Computed values

When sphalerite-type CdSe is calculated with r2SCAN+rVV10, the lattice constant a is 6.101 Å. Experimentally, it has a = 6.05 Å (β (cubic)).
When corundum-type V$_{2}$O$_{3}$ is calculated with BEEF-vdW, the volume is 10.1 Å³/atom. Experimentally, it has a volume of 9.91 Å³/atom (diffraction).
When Sr$_{2}$Si$_{5}$N$_{8}$ (Pmn2$_{1}$) is calculated with PBE0, the calculated least direct gap is 5.26 eV. In the lab, it shows an optical gap of 4.4 eV (approximate, reflection spectrum).
When CaFe$_{4}$Sb$_{12}$ (Im$\bar{3}$) is calculated with optB88-vdW, the spin moment of Fe is 0.60 μB.
We ran r2SCANh on Zr2SnC MAX phase (P63/mmc) and found that its bulk modulus is 138 GPa.
We ran DFT (r2SCAN) on SiI$_{4}$ (Pa$\bar{3}$) and found that its cohesive energy is 2.36 eV per atom. In experiments on SiI4 (Pa-3), the cohesive energy is 2.18 eV per atom (heats of formation).
We ran BLYP on tetragonal TiRh and found that its spin moment of Ti is 0.00 μB.
When In$_{4}$Se$_{3}$ (Pnnm) is calculated with rev-vdW-DF2, the longitudinal speed of sound is 3.01 km/s, the transverse speed of sound is 1.68 km/s and the Debye temperature is 180 K. Measurements on In4Se3 (Pnnm) find a longitudinal speed of sound of 3.15 km/s (polycrystal, ultrasonic measurement), a transverse speed of sound of 1.81 km/s (polycrystal, ultrasonic measurement) and a Debye temperature of 198 K (from elastic constants, ultrasonic pulse-echo).
When cubic NbC is calculated with HSE06+D3 (remark: the same as without the splitting, since it is a metal in HSE06+D3), the highest phonon at Γ with LO-TO splitting is 580 cm⁻¹.
When Cs$_{2}$CuCl$_{4}$ (Pnma) is calculated with DFT (LDA), the lattice constant a is 9.414 Å, the lattice constant b is 7.258 Å and the lattice constant c is 11.852 Å. Experiment gives Cs2CuCl4 (Pnma) a = 9.769, b = 7.607, c = 12.381 Å (diffraction, on the paper's own axes).
We ran OFR2 on thiospinel MnCr$_{2}$S$_{4}$ and found that its energy of formation is -0.88 eV/atom.
When RbBiGeS$_{4}$ (P2$_{1}$/c) is calculated with MS2, the energy of formation is -0.72 eV/atom.